crystal & space group & system & experiment & theory & result \\
\hline
Rb$_5$Gd$_2$Sc$_3$O$_{10}$ & P2/c, monoclinic & - & - & an estimate of Ce³⁺'s light (r2SCAN+U ΔSCF and a learned potential's force constants, scaled to measurement) & estimated energy of Ce³⁺'s 5d-4f emission 1.57 eV \\
Ba$_2$CrS$_4$ & P2$_1$/m, monoclinic & - & - & r²SCAN & bulk modulus 32 GPa \\
Sc7Ga(AsO4)8 & P-4m2 & - & - & r²SCAN & theoretical band gap 3.7 eV \\
Zr$_2$CO & I4$_1$/amd, tetragonal & - & - & r²SCAN & volume 13 Å³/atom \\
VWNiPt3 & Pmmn & - & - & r²SCAN & density 17.16 g/cm³; energy above competing phases 22 meV/atom; cohesive energy 6.12 eV/atom; states at Fermi level 0.52 per eV per atom \\
Cd13In2Se16 & I-42m & interstitial Cu & - & r2SCAN+rVV10 & volume that one added Cu atom takes up 18.0 Å³; change of the cell's net moment with one Cu atom added 0.00 μB \\
Ca$_7$Sc$_2$O$_{10}$(130) slab & Cmcm, orthorhombic & - & - & r²SCAN & ionization potential 3.9 eV \\
ZnGaPS & R3m, rhombohedral & - & - & G0W0@r2SCAN (with r2SCAN's spin-orbit coupling added) & theoretical least direct gap by G0W0 with spin-orbit coupling 3.13 eV; theoretical excess of the least direct gap over the band gap by G0W0 with spin-orbit coupling 0.15 eV \\
LiCu3Rh6O12 & P-31m & - & - & r²SCAN & density 6.58 g/cm³; energy above competing phases 57 meV/atom; cohesive energy 4.54 eV/atom; states at Fermi level 0.43 per eV per atom \\
wurtzite MgTe & - & - & band gap 3.49 eV (β, wurtzite, direct) & HSE06 & theoretical band gap 3.4 eV \\
pyrite-type CuS$_2$ & - & - & bulk modulus 99 GPa (powder, synchrotron X-ray diffraction in a diamond anvil cell to 29.6 GPa) & r²SCAN & bulk modulus 87 GPa \\
Ba$_{24}$LaO$_{25}$(50$\bar{5}$2) slab & R$\bar{3}$m, rhombohedral & slab: large & - & learned potential, on a structure that it relaxed and DFT didn't & adsorption energy of H by a learned potential, on a structure that it relaxed and DFT didn't -0.04 eV \\